HfWO₄ (P2₁) (+1.5% biaxial strain in the (001) plane) was studied in GGA-PBE, where its longest distance from Hf to its first shell of neighbours equals 2.214 Å and its strain normal to the (001) plane equals -1.556 %. Within PET-OMat-S (machine-learned potential), Ge₇Sn (P3m1) is found to have a formation energy of 0.03 eV/atom. FeIr2Ni (P-6m2) was studied in GGA-PBE, where its magnetic moment equals 0.39 μB/atom. Ga₃PAs₂ (Cc) (+2.25% biaxial strain in the (010) plane, other dimensions held) was studied in PBE0@PBE, where its calculated band gap equals 1.85 eV. SiSn (Cm) (-1.5% biaxial strain in the (001) plane) was studied in GFN1-xTB (tight binding), where its volume equals 26.1 Å³/atom. Cd₂HgZnS₄ (P3m1) (P3m1 order with 40% unlike pairs) was studied in GGA-PBE, where its calculated band gap equals 0.67 eV. Within GGA-PBEsol, InAlO3 (R3c) (+2% biaxial strain in the (0001) plane) is found to have an electron effective mass of 0.27 m_e. Within PBE+D3(BJ), palladium disulfide (PdS₂) (Pbca) (+0.8% biaxial strain in the (010) plane) is found to have a lattice constant a of 5.554 Å, a lattice constant b of 5.563 Å, a lattice constant c of 7.174 Å, a density of 5.110 g/cm³, a mean distance to the nearest neighbour of 2.165 Å and a shortest distance from Pd to its first shell of neighbours of 2.333 Å. Measurements on PdS2 (Pbca) find a = 5.46, b = 5.541, c = 7.531 Å (diffraction, on the paper's own axes). Measurements on unstrained PdS2 (Pbca) find a density of 4.91 g/cm³. Within PET-OMat-S (machine-learned potential), Ce₃ZrO₈ (C2/c) (+3.6% biaxial strain in the (010) plane, other dimensions held) is found to have an energy relative to the unstrained cell of 35.85 meV/atom and a mean in-plane stress, positive in tension of 10.63 GPa. Within GGA-PBEsol, ScTlTe₂ (I4/mcm) (remark: without LO-TO splitting) is found to have a highest zone-center phonon of 266 cm-1. Mn2Al2PbSn (P4mm) was studied in GGA-PBE, where its density of states within about 0.2 eV of the Fermi level equals 0.623 states/eV per atom, its spin polarisation near the Fermi level equals -58.64 % and its largest spin moment on one atom equals 1.762 μB. Be₁₂Mn (I4/mmm) (on the lattice of Be12Ti) was studied in GGA-PBE, where its calculated band gap equals 0.00 eV. Within PET-OMat-S (machine-learned potential), Hf2ZrCrC4 (C2/m) is found to have a formation energy of -0.58 eV/atom. SnSiO₄ (P-3m1) was studied in SevenNet-l3i5 (machine-learned potential), where its formation energy equals -1.84 eV/atom. Within GFN1-xTB (tight binding), SnSi₃Ge₄ (R3m) (-1.2% biaxial strain in the (10-10) plane) is found to have a density of states within about 0.2 eV of the Fermi level of 0.050 states/eV per atom, an energy relative to the unstrained cell of 2.853 meV/atom and a mean in-plane stress, positive in tension of -1.545 GPa. Within GGA-PBE, Ho₅Co₂Ni₁₅Ge₈ (Amm2) is found to have a lattice constant a of 4.032 Å, a lattice constant b of 24.97 Å and a lattice constant c of 8.769 Å. Within GGA-PBEsol, InCuO (P4₃22) is found to have a volume of 17.8 Å³/atom. Within LDA, WMo₃S₆Se₂ (P3m1) (+1.5% biaxial strain in the (0001) plane) is found to have a calculated band gap of 0.16 eV. Within HSE06, MnGeS₂ (C2/m) (-1.5% biaxial strain in the (001) plane) is found to have a magnetic moment of 0.00 μB/atom. Y3ScO6 (R3) (+1% biaxial strain in the (10-10) plane) was studied in LDA, where its volume equals 13.3 Å³/atom. Within PBE+D3(BJ), BeBi₂TiO₆ (P4mm) is found to have a hole mass (harmonic mean over directions) of 0.593 m_e. Within GGA-PBE, Cd₂SSe (R3m) (+1.5% biaxial strain in the (0001) plane) is found to have a strain normal to the (0001) plane of -1.224 %. Within GW (G₀W₀@PBE), cubic perovskite AgMgF₃ (Pm-3m) is found to have a calculated band gap of 5.06 eV. Within GGA-PBEsol, ZrTi₂N₃ (P-3m1) (+3% biaxial strain in the (10-10) plane) is found to have a density of states within about 0.2 eV of the Fermi level of 0.393 states/eV per atom, an energy relative to the unstrained cell of 29.82 meV/atom and a mean in-plane stress, positive in tension of 15.15 GPa. Within r²SCAN, AlBiO₄ (I-4) (remark: doubtful: it includes the strain energy of another functional's geometry) is found to have an energy relative to the P3221 structure of 34.16 meV/atom. Ga₄TeSe₂S (P3m1) was studied in PBE+D3(BJ), where its hole mass (harmonic mean over directions) equals 0.270 m_e, its shear modulus (Hill average) equals 18.91 GPa, its Young's modulus (Hill average) equals 46.99 GPa, its elastic constant C11 equals 88.40 GPa and its elastic constant C12 equals 22.67 GPa. TiNiGe2 (Pmn21) was studied in r²SCAN, where its longest distance from Ni to its first shell of neighbours equals 2.718 Å. MgScSe2I (I-4m2) was studied in LDA (remark: without LO-TO splitting), where its highest zone-center phonon equals 313 cm-1. CoRhAs (P-62m) (at 2 GPa) was studied in GGA-PBEsol, where its density of states within about 0.2 eV of the Fermi level equals 1.197 states/eV per atom, its spin polarisation near the Fermi level equals -86.14 % and its largest spin moment on one atom equals 1.087 μB. Within WC, GaAlNSb (Pmm2) is found to have a density of states within about 0.2 eV of the Fermi level of 0.313 states/eV per atom and a mean Fermi velocity of 7.389 10⁵ m/s. Within MACE-MPA-0 (machine-learned potential), Ni₂AsBr (P-4m2) (+3.6% uniaxial strain along [100]) is found to have a volume of 19.5 Å³/atom. YLuSi2O7 (C2) (+0.75% uniaxial strain along [010]) was studied in GGA-PBEsol, where its lattice constant a equals 6.772 Å, its lattice constant b equals 8.918 Å, its lattice constant c equals 4.713 Å, its density equals 5.155 g/cm³, its mean distance to the nearest neighbour equals 1.741 Å and its shortest distance from Y to its first shell of neighbours equals 2.225 Å.